First-principles data

- Al4NbTi (No. 216): DFT-r2SCAN ν_VRH 0.194, polycrystalline longitudinal elastic wave velocity vl 7.958 km/s, transverse elastic wave velocity in the polycrystal 4.904 km/s, elastic-constant Debye temperature TD 642.6 K
- Zn2CdCaS4 (No. 38), -0.75% uniaxial strain along [100]: DFT-HSE06 calculated minimum direct band gap 2.771 eV
- NbWCSi (No. 25): DFT-HSE06 calculated band-gap energy 0.00 eV
- B2 InLa: WC V/N 29.8 Å3/atom
- Ni2FeMgC (No. 123), -1.5% uniaxial strain along [100]: DFT-PBEsol lowest ω_opt(Γ) (< 0 if imaginary) 106.8 cm^-1
- TiHf2S4Se2 (No. 8): r2SCAN+D3(BJ) (remark: doubtful) average electron effective mass 0.68 mₑ
- LaGe2NbO8 (No. 119): mBJ (remark: doubtful) average electron effective mass 4.56 mₑ
- PtW (No. 51), on the lattice of TaPt: DFT-PBEsol electron-phonon coupling parameter 0.453, mean free path le of conduction electrons at 300 K 4.811 nm
- SnGe (No. 156), +0.75% biaxial strain in the (11-20) plane: DFT-PBEsol V/N 28.9 Å3/atom
- ZnNiPdCa2 (No. 44), +3% biaxial strain in the (001) plane: PET-OMat-S (machine-learned potential) V/N 21.3 Å3/atom
- Pt2CaSrGe6 (No. 38): DFT-PBEsol theoretical density 7.952 g/cm3, mean nearest-neighbor separation 2.624 Å, lattice parameter a 6.278 Å, cell length b 6.328 Å, c-axis length 10.03 Å, ⟨dNN⟩ (Ca site, 17-fold coordination) 3.378 Å
- SnAl2MgO6 (No. 146): DFT-PBEsol static dielectric constant 11.2
- SnHgK2Se4 (No. 121), at 4 GPa: DFT-PBEsol lowest ω_opt(Γ) (< 0 if imaginary) 36.04 cm^-1, orientationally averaged electronic relative permittivity εr,∞ 7.995, zero-frequency electronic refractive index (directional average) 2.828, ne − no 0.592
- CuIn2AsSe2 (I-4m2): DFT-r2SCAN V/N 25.9 Å3/atom
- AlGa4P4Sb (No. 44): r2SCAN-L V/N 21.9 Å3/atom
- Al3In2PdY3 (No. 189): DFT-PBEsol calculated band-gap energy 0.00 eV
- Ga4B2As3Sb3 (No. 156): DFT-r2SCAN lattice parameter a 3.993 Å, c-axis length 19.72 Å, theoretical density 5.431 g/cm3, mean nearest-neighbor separation 2.366 Å
- ZrMgSiO5 (No. 9): DFT-PBEsol heat of formation -3.04 eV/atom
- Sn2Sb2Te5 (No. 8): DFT-r2SCAN highest Γ-point phonon frequency of the simulation cell 143.2 cm^-1
- GaCl2I (No. 12): r2SCAN+D3(BJ) V/N 34.4 Å3/atom
- Mg2ScPd3 (P4/mmm), +3% uniaxial strain along [110]: DFT-HSE06 (remark: without LO-TO splitting) top zone-centre optical mode 311 cm^-1
- CrMoSi4C6 (P3m1): DFT-PBEsol elastic constant C13 101.5 GPa, elastic constant C33 448.6 GPa, elastic constant C44 86.06 GPa, max. atomic spin moment ms 1.674 μ_B, ν_VRH 0.266, polycrystalline longitudinal elastic wave velocity vl 9.394 km/s
- Bi2AgCuO4 (No. 12): r2SCAN+rVV10 heat of formation -0.89 eV/atom
- scheelite-type VScO4, +0.75% biaxial strain in the (001) plane: DFT-r2SCAN V/N 10.5 Å3/atom [expt.: unstrained VScO4 (I41/amd): volume = 11.72 Å³/atom (diffraction)]